Calculated properties

PdRb2AsP (P21/m) by r²SCAN => crystallographic density Dx 4.254 g/cc, mean NN distance 2.775 Å, unit-cell parameter a 6.687 Å, b 6.118 Å, cell parameter along the c axis 7.980 Å, conventional unit cell angle β 113.6 deg
TlInCl4Br2 (P1) by PET-OMat-S+D3(BJ) (machine-learned potential) => bulk modulus B 13 GPa
NbScO4 (C2/m), +2.4% biaxial strain parallel to (001), zero out-of-plane strain by LDA => calculated bandgap energy 3.17 eV; vs expt.: unstrained NbScO4 (monoclinic wolframite-type, P2/c): band gap 4.8 eV (powder, UV-vis diffuse reflectance)
GaCu2Ti (Fm-3m) by r²SCAN => heat of formation -0.27 eV per atom
SbAsO2F2 (P1) by HSE06+D3(BJ) (remark: doubtful: it includes the strain energy of another functional's geometry) => formation energy referenced to the P21 phases of AsOF and SbOF -4.734 meV atom⁻¹
Cs5H3F2 (C2/m) by r²SCAN (remark: without LO-TO splitting) => highest-frequency Γ mode without LO–TO splitting 664 cm-1
SrGe4Se2S3 (Immm) by LDA (remark: doubtful: it includes the strain energy of another functional's geometry) => heat of formation -0.60 eV per atom
Pb2GeSn (R-3m) by r²SCAN => unit-cell parameter a 4.628 Å, cell parameter along the c axis 45.70 Å, crystallographic density Dx 7.118 g/cc, mean NN distance 2.760 Å, average nearest-neighbor distance for germanium atoms 2.457 Å